First-principles data

| crystal | symmetry | theory | bulk modulus [GPa] | experiment |
|---|---|---|---|---|
| La2Rh2Ga | Cmce | PET-OMat-S (machine-learned potential) | 81 | - |
| TaMoCo5Pt | Amm2 | SevenNet-l3i5 (machine-learned potential) | 252 | - |
| Lu3NiPd2Pb3 | P-6 | SevenNet-l3i5 (machine-learned potential) | 86 | - |
| Hf2AlSi2 | Immm | DFT (PBEsol) | 147 | - |
| Ti4Ru5Al | P4/mmm | HSE06 hybrid DFT | 241 | - |
| YNi2Zn4 | I4/mmm | PET-OMat-S (machine-learned potential) | 103 | - |
| Ba3Au2In7 | R-3m | DFT (PBEsol) | 48 | - |
| vanadium metal | Im-3m | r2SCAN meta-GGA | 194 | bulk modulus 155.6 GPa (bcc, 298 K, derived from single-crystal elastic constants) |
| In3GaSe2S2 | Pm | SevenNet-0+D3(BJ) (machine-learned potential) | 32 | - |
| ZrPt6Ag | P4/mmm | PET-OMat-S (machine-learned potential) | 202 | - |
| CrAg8 | I4/mmm | PET-OMat-S (machine-learned potential) | 84 | - |
| NbSiSb | P4/nmm | MACE-MPA-0 (machine-learned potential) | 171 | - |
| CaMg2Ir | Cmcm | MACE-MPA-0 (machine-learned potential) | 50 | - |
| CdHg4Se2Te3 | R3m | Stillinger-Weber (force field) | 46 | - |
| Cd2Zn6SeSTe6 | Cm | MACE-MPA-0+D3(BJ) (machine-learned potential) | 52 | - |
| Gd2Pd4SiGe3 | Amm2 | DFT (PBEsol) | 127 | - |
| Zr2Co | I4/mcm | DFT (PBEsol) | 122 | bulk modulus 100 GPa (tetragonal CuAl2-type, 303 K, high-pressure synchrotron XRD) |
| MgCdZnS3 | Cm | SevenNet-0 (machine-learned potential) | 58 | - |
| Ca6Si2SO | C2/m | DFT (PBEsol) | 51 | - |
| MgFeIr2 | Fm-3m | rVV10 | 187 | - |
| InGa2B2Sb5 | R3m | MACE-MPA-0 (machine-learned potential) | 54 | - |
| ScZr2Zn5 | I4/mmm | DFT (PBEsol) | 103 | - |
| Pd3RhNi4As2P2 | I4mm | r2SCAN meta-GGA | 177 | - |
| NaSO2Br | P2_1/m | DFT (PBEsol) | 12 | - |